DFT results

compound & space group & case & method & remark & result & experimental value \\
\hline
InGa3Sb2As2 & R3m & - & DFT (r2SCAN) & - & lattice constant a 4.255 Å; lattice constant c 41.71 Å; density 5.464 g/cm³; mean distance to the nearest neighbour 2.532 Å & - \\
Cu3Au-type PtNi$_{3}$ & - & (110) plane strained biaxially by +2% & DFT (r2SCAN) & - & density 12.64 g/cm³; mean distance to the nearest neighbour 2.525 Å; shortest distance from Pt to its first shell of neighbours 2.525 Å; longest distance from Pt to its first shell of neighbours 2.613 Å; strain normal to the (110) plane -1.421 % & - \\
Ca$_{2}$Ni$_{3}$ & P$\bar{3}$m1 & - & OFR2 & - & volume 21.7 Å³/atom & - \\
RbOsF$_{6}$ & R$\bar{3}$m & - & MGGAC & doubtful & hole mass (harmonic mean over directions) 6.941 m_e & - \\
Cu2GeSTe2 & Imm2 & +1.5% uniaxial strain along [001] & DFT (r2SCAN) & - & longest distance from Cu to its first shell of neighbours 2.266 Å; mean transverse strain -0.534 % & - \\
In$_{3}$Al$_{3}$NP$_{5}$ & P3m1 & - & DFT (PBEsol) & - & lowest optical phonon at the zone centre (negative if imaginary) 37.01 cm⁻¹ & - \\
ordered Si$_{0.5}$Ge$_{0.5}$ & R$\bar{3}$m & (0001) plane strained biaxially by -1.5% & WC & - & calculated smallest direct gap 0.572 eV & - \\
CsAuMgTe$_{2}$ & Cmme & - & DFT (PBEsol) & - & elastic Debye temperature 115.9 K & - \\
ZrCu$_{2}$Ga$_{2}$ & I4/mmm & - & DFT (PBEsol) & - & lowest optical phonon at the zone centre (negative if imaginary) 89.94 cm⁻¹ & - \\
SrZn$_{3}$Al$_{4}$ & P4/mmm & - & PET-MAD-S 1.6 (machine-learned potential) & - & elastic constant C44 54.53 GPa; Poisson's ratio (Hill average) 0.231; longitudinal speed of sound in a polycrystal 5.404 km/s; transverse speed of sound in a polycrystal 3.197 km/s; elastic Debye temperature 394.3 K & - \\
AgScGeS4 & I-4 & - & AM05 & - & formation energy -0.71 eV/atom & - \\
ordered Mg$_{0.5}$Hg$_{0.5}$SnP$_{2}$ & I$\bar{4}$ & - & DFT (r2SCAN) & - & hole mass (harmonic mean over directions) 0.239 m_e & - \\
MoCl$_{6}$ & R$\bar{3}$ & under 8 GPa & r²SCAN+rVV10 & without LO-TO splitting & highest zone-center phonon frequency 425 cm-1 & - \\
Ca$_{2}$LaN$_{2}$ & R$\bar{3}$m & - & r²SCAN+D3(BJ) & - & formation energy -1.17 eV/atom & - \\
SnTiO$_{3}$ & P2$_{1}$/m & (010) plane strained biaxially by +2.4% & r²SCAN+rVV10 & - & calculated band gap 2.33 eV & unstrained SnTiO3 (R-3): band gap = 1.82 eV (powder, diffuse reflectance) \\
CaAg2In & Fm-3m & at 3 GPa & hybrid DFT (HSE06) & - & lowest optical phonon at the zone centre (negative if imaginary) 75.84 cm⁻¹ & - \\